DFT results

TaNbO₅ (space group Pm, No. 6), Hf_Ta center, 1 in 4; GGA-PBEsol; lattice parameter along the a axis 3.858 Å; lattice constant b 3.869 Å; c lattice constant 6.842 Å; average distance from the dopant site to its 6 nearest neighbors 2.056 Å; relative change in mean atomic volume 1.190 %
YSi₂ (space group P6/mmm, No. 191); GGA-PBEsol; lattice parameter along the a axis 4.075 Å; c lattice constant 3.885 Å; vs measured: a = 3.85, c = 4.14 Å (diffraction)
PdSe (space group P4₂/m, No. 84); GGA-PBEsol; lattice parameter along the a axis 6.716 Å; c lattice constant 6.914 Å; ρ_calc 7.898 g/cc; avg. NN distance rNN 2.433 Å; average distance between Pd and its 4 nearest neighbours 2.442 Å; vs measured: a = 6.727 Å (B34, PdS type), density 7.8 g/cm³
rock-salt PbSe (space group Fm3̄m, No. 225); GGA-PBE; lattice parameter along the a axis 6.218 Å; ρ_calc 7.906 g/cc; avg. NN distance rNN 3.109 Å; min. internuclear distance 3.109 Å; vs measured: a = 6.125 Å (cubic), density 8275 kg/m³ (halite)
ordered Sn₀.₅Ge₀.₅SSe (space group P2/m, No. 10); PBE+D3(BJ); lattice parameter along the a axis 5.827 Å; lattice constant b 3.633 Å; c lattice constant 6.292 Å; ρ_calc 5.153 g/cc; avg. NN distance rNN 2.525 Å; angle β between the conventional lattice vectors a and c 90.79 degrees
rhombohedral Bi2Se3 (space group R-3m), P substituting for Se (3-fold site), 8.33% P; PBE+D3(BJ); lattice parameter along the a axis 4.110 Å; c lattice constant 28.23 Å; average distance from the dopant site to its 3 nearest neighbors 2.740 Å; relative change in mean atomic volume -2.346 %
Tl₃Al₃Se₅Te (space group Cm, No. 8), Ge_Al center (site 3 of 3), 1 in 9; PBE+D3(BJ); lattice parameter along the a axis 20.12 Å; lattice constant b 3.961 Å; c lattice constant 9.540 Å; average distance from the dopant site to its 4 nearest neighbors 2.710 Å; relative change in mean atomic volume 0.266 %
Ru3Ir5 (space group Amm2), Cu substituting for Ru (site 1 of 3), 8.33% Cu; r²SCAN; lattice parameter along the a axis 4.349 Å; lattice constant b 5.444 Å; c lattice constant 9.449 Å; average distance from the dopant site to its 12 nearest neighbors 2.709 Å; relative change in mean atomic volume -0.333 %
AgPd₂AuSn₂ (space group P3̄m1, No. 164); GGA-PBEsol; lattice parameter along the a axis 4.654 Å; c lattice constant 5.632 Å; ρ_calc 11.87 g/cc; avg. NN distance rNN 2.731 Å; min. internuclear distance 2.688 Å
GaAl2N3 (space group Cm); GGA-PBE; lattice parameter along the a axis 11.58 Å; lattice constant b 3.157 Å; c lattice constant 7.477 Å
In₃Sn (space group Cmmm, No. 65), Zn_In center (next to 10 In and 2 Sn), 1 in 24; GGA-PBE; lattice parameter along the a axis 6.930 Å; lattice constant b 8.774 Å; c lattice constant 3.587 Å; average distance from the dopant site to its 12 nearest neighbors 3.315 Å; relative change in mean atomic volume -1.114 %
ordered PtGe₀.₅Si₀.₅ (space group Pmc2₁, No. 26), Sb_Ge center, 1 in 8; GGA-PBEsol; lattice parameter along the a axis 3.686 Å; lattice constant b 6.034 Å; c lattice constant 5.698 Å; average distance from the dopant site to its 8 nearest neighbors 2.755 Å; relative change in mean atomic volume 1.831 %
ordered Sn₀.₂Si₀.₈C (space group R3m, No. 160), P_Si center (site 2 of 4), 1 in 12; GGA-PBE; lattice parameter along the a axis 3.191 Å; c lattice constant 39.20 Å; average distance from the dopant site to its 4 nearest neighbors 1.866 Å; relative change in mean atomic volume -0.671 %
CaF₂ (space group I4/mmm, No. 139), Lu_Ca center, under +1% of biaxial strain in the (001) plane, 1 in 8; GGA-PBE; lattice parameter along the a axis 3.939 Å
SnPt₂S₃Se₃ (space group Cm, No. 8); PBE+D3(BJ); lattice parameter along the a axis 12.38 Å; lattice constant b 3.703 Å; c lattice constant 8.185 Å; ρ_calc 7.526 g/cc; avg. NN distance rNN 2.452 Å; angle β between the conventional lattice vectors a and c 97.84 degrees
InAs (space group Imm2, No. 44), under +2.25% of biaxial strain in the (110) plane; GGA-PBE; lattice parameter along the a axis 4.320 Å; lattice constant b 4.463 Å; c lattice constant 6.312 Å
PtBi2 (space group P31m), Pb substituting for Bi (site 1 of 3), 16.7% Pb; r²SCAN; lattice parameter along the a axis 6.611 Å; c lattice constant 6.348 Å; average distance from the dopant site to its 3 nearest neighbors 2.800 Å; relative change in mean atomic volume -0.461 %
HfCoNiSi₂ (space group I4̄m2, No. 119), As_Si center, 1 in 10; GGA-PBEsol; lattice parameter along the a axis 3.699 Å; c lattice constant 9.658 Å; average distance from the dopant site to its 5 nearest neighbors 2.301 Å; relative change in mean atomic volume 0.745 %
ferroelectric LiNbO₃; GGA-PBEsol; lattice parameter along the a axis 5.134 Å; c lattice constant 13.83 Å; vs measured: a = 5.147, c = 13.862 Å (hexagonal)
NaGaH₄ (space group Cmcm, No. 63), Li_Na center, 1 in 6; GGA-PBEsol; lattice parameter along the a axis 6.837 Å; lattice constant b 6.184 Å; c lattice constant 6.968 Å; average distance from the dopant site to its 8 nearest neighbors 2.293 Å; relative change in mean atomic volume -3.454 %
ordered MoS₀.₂₅Se₁.₇₅ (space group P3m1, No. 156), As_Se center (site 4 of 7), 1 in 21; PBE+D3(BJ); lattice parameter along the a axis 3.264 Å; c lattice constant 25.08 Å; average distance from the dopant site to its 3 nearest neighbors 2.524 Å; relative change in mean atomic volume -0.628 %
CuAlSe₂ (space group Amm2, No. 38), In_Al center, 1 in 9; rev-vdW-DF2; lattice parameter along the a axis 3.551 Å; lattice constant b 3.537 Å; c lattice constant 13.14 Å; average distance from the dopant site to its 5 nearest neighbors 2.792 Å; relative change in mean atomic volume 1.520 %
IrPt₄ (space group I4/m, No. 87), Ga_Pt center, 4.17% Ga; GGA-PBE; lattice parameter along the a axis 6.238 Å; c lattice constant 3.943 Å; average distance from the dopant site to its 12 nearest neighbors 2.765 Å; relative change in mean atomic volume -0.215 %
ordered Hf₀.₅Ti₀.₅SiO₄ (space group I4̄m2, No. 119); GGA-PBE; lattice parameter along the a axis 6.513 Å; c lattice constant 5.963 Å
trigonal Te (space group P3₂21, No. 154); PBE+D3(BJ); lattice parameter along the a axis 4.321 Å; c lattice constant 5.972 Å; vs measured: a = 4.457, c = 5.927 Å (trigonal (A8))
ordered NbSe₁.₅Te₀.₅ (space group P3m1, No. 156), under +1% of biaxial strain in the (0001) plane; PBE+D3(BJ); lattice parameter along the a axis 3.507 Å; c lattice constant 12.40 Å
HfTi3O8 (space group C222), Sc substituting for Ti (site 2 of 2), 1 in 9; LDA; lattice parameter along the a axis 5.401 Å; lattice constant b 9.754 Å; c lattice constant 5.399 Å; average distance from the dopant site to its 6 nearest neighbors 2.055 Å; relative change in mean atomic volume 1.256 %
β-MoNi₄; GGA-PBE; lattice parameter along the a axis 5.731 Å; c lattice constant 3.558 Å; ρ_calc 9.397 g/cc; avg. NN distance rNN 2.537 Å; min. internuclear distance 2.535 Å; vs measured: a = 5.73, c = 3.57 Å (D1a)
InAl₂N₃ (space group P3m1, No. 156), Ga_Al center (site 2 of 4), 1 in 12; r²SCAN; lattice parameter along the a axis 3.245 Å; c lattice constant 15.94 Å; average distance from the dopant site to its 4 nearest neighbors 1.995 Å; relative change in mean atomic volume 0.509 %
ScBi₂FeO₆ (space group R3, No. 146); GGA-PBEsol; lattice parameter along the a axis 5.644 Å; c lattice constant 14.07 Å
BaMg2Zn2Si3 (space group P-4m2); GGA-PBEsol; lattice parameter along the a axis 4.453 Å; c lattice constant 8.155 Å
GaAl2PAs2 (space group P3m1); GGA-PBEsol; lattice parameter along the a axis 3.961 Å; c lattice constant 9.708 Å; ρ_calc 3.834 g/cc; avg. NN distance rNN 2.407 Å; min. internuclear distance 2.363 Å